| Crystal | Space group | Method | Result | experiment |
|---|---|---|---|---|
| monoclinic Na₂LiGaF₆ | #14 | r²SCAN | mean Bader charge (Na) 0.91 e; mean Bader charge (Li) 0.92 e; mean Bader charge (Ga) 2.18 e; mean Bader charge (F) -0.82 e | - |
| tetragonal HfCuSi | #129 | r²SCAN | volume 15.1 Å³/atom | - |
| hexagonal Ba₂Ca₃InAl₅ | #187 | r²SCAN | absorption of a small sphere in water (400 to 700 nm) 20 μm²/μm³; absorption of a small sphere in water (700 to 1350 nm) 7.1 μm²/μm³ | - |
| SrIrGa2 | Pmmn | r²SCAN | colour CIELAB (L*) 75; colour CIELAB (a*) -1; colour CIELAB (b*) 8; colour CIELAB (C*) 8 | - |
| orthorhombic magnesium metasilicate | #60 | r2SCAN shifted to the HSE06 gap | refractive index at long wavelengths 1.61; electronic permittivity 2.59; refractive index at 589 nm 1.62; birefringence at long wavelengths 0.011; birefringence at 589 nm 0.011; Abbe number 80 | size of the birefringence = 0.01 (protoenstatite, at 589 nm); MgSiO3 (Pbca): electronic permittivity = 2.69 (along b, 60 K, polarised infrared reflectance); MgSiO3 (clinoenstatite, P21/c): refractive index = 1.654 (at 589 nm) |
| distorted antiperovskite Ca₃AsN | - | r²SCAN | quadrupole coupling size (N) 0.088 MHz; highest NQR line (N) 0.085 MHz | - |
| tetragonal Sr₅Bi₂O₂ | #123 | HSE | calculated least direct gap 1.19 eV; calculated band gap with spin-orbit coupling 0.63 eV; calculated least direct gap with spin-orbit coupling 0.63 eV | - |
| trigonal Na₃Zn₂NiF₉ | #164 | r2SCAN+U | energy above hull 76 meV/atom; density 3.80 g/cm³ | - |
| (H3O)AsF6 | P-1 | r2SCAN+rVV10 | mean Bader charge (H) 0.70 e; mean Bader charge (As) 3.27 e; mean Bader charge (O) -1.21 e; mean Bader charge (F) -0.69 e | - |
| orthorhombic Sc₆NiRu₂ | #69 | r²SCAN | electrons per atom (filled shells, Sc 3d) 1.8; band centre from the Fermi level (filled shells, Sc 3d) -1.85 eV; electrons per atom (filled shells, Ni 3d) 8.8; band centre from the Fermi level (filled shells, Ni 3d) -2.56 eV; electrons per atom (filled shells, Ru 4d) 7.5; band centre from the Fermi level (filled shells, Ru 4d) -2.49 eV | - |
| rhombohedral Na₃Al(SO₄)₃ | #148 | r2SCAN + spin-orbit coupling | valence spin splitting 0.00 meV; valence spin splitting coefficient α 0.00 eV Å; conduction spin splitting 0.00 meV; conduction spin splitting coefficient α 0.00 eV Å | - |
| hexagonal EuHgSn | #186 | r²SCAN | permittivity at 633 nm (ε1) 19; permittivity at 633 nm (ε2) 39 | - |